First-principles data

Q: What does evGW0@PBEsol give for phosphorus(III) fluoride (Ama2, no. 40)?
A: The theoretical direct band gap is 10.68 eV and the median optical transition energy is 17.54 eV.

Q: What does LDA (VWN) give for MgHfPb2O6 (magnesium hafnium lead oxide) (F-43m, no. 216)?
A: The theoretical direct band gap is 1.311 eV.

Experimentally, MoO3 (orthorhombic alpha-MoO3, Pnma) has a smallest direct gap of 3.2 eV (nanostructure, diffuse reflectance spectroscopy).
Task: estimate the HSE result for MoO3 (Cmcm) (+1% uniaxial strain along [010], other dimensions held).
Answer: theoretical direct band gap 1.922 eV

Task: estimate the rVV10 result for C2H2N2S2 (Pbca) (at 4.5 GPa) (remark: doubtful: the cells may differ in a second way, such as a distortion that only some of them made, so their differences needn't come from the stated change).
Answer: theoretical direct band gap 2.510 eV

Task: estimate the HLE16 result for LaY5Sc2O12 (lanthanum yttrium scandium oxide) (P1, no. 1) (at 6 GPa) (remark: doubtful).
Answer: theoretical direct band gap 2.959 eV

Q: What does MGGAC give for Cd6S5Te (R3, no. 146) (at 4.5 GPa)?
A: The theoretical direct band gap is 2.144 eV.

Task: estimate the HSE06+D3 result for Be2Cl3I (Cm, no. 8).
Answer: theoretical direct band gap 6.579 eV

Task: estimate the GGA-PBEsol result for Cu2SiSe3 (Cc, no. 9).
Answer: theoretical direct band gap 0.306 eV

Task: estimate the revTPSS result for MgCd3Te4 (magnesium cadmium telluride) (P-4m2, no. 115).
Answer: theoretical direct band gap 1.260 eV

Task: estimate the DD-PBE0 result for YGaAl2N4 (yttrium gallium aluminum nitride) (C2/m, no. 12).
Answer: theoretical direct band gap 2.972 eV

Q: What does HSE give for Ra2SrAl2As4 (C2/m)?
A: The theoretical direct band gap is 0.841 eV.

Task: estimate the r²SCAN result for Sn3Si3N8 (C2, no. 5).
Answer: theoretical direct band gap 1.908 eV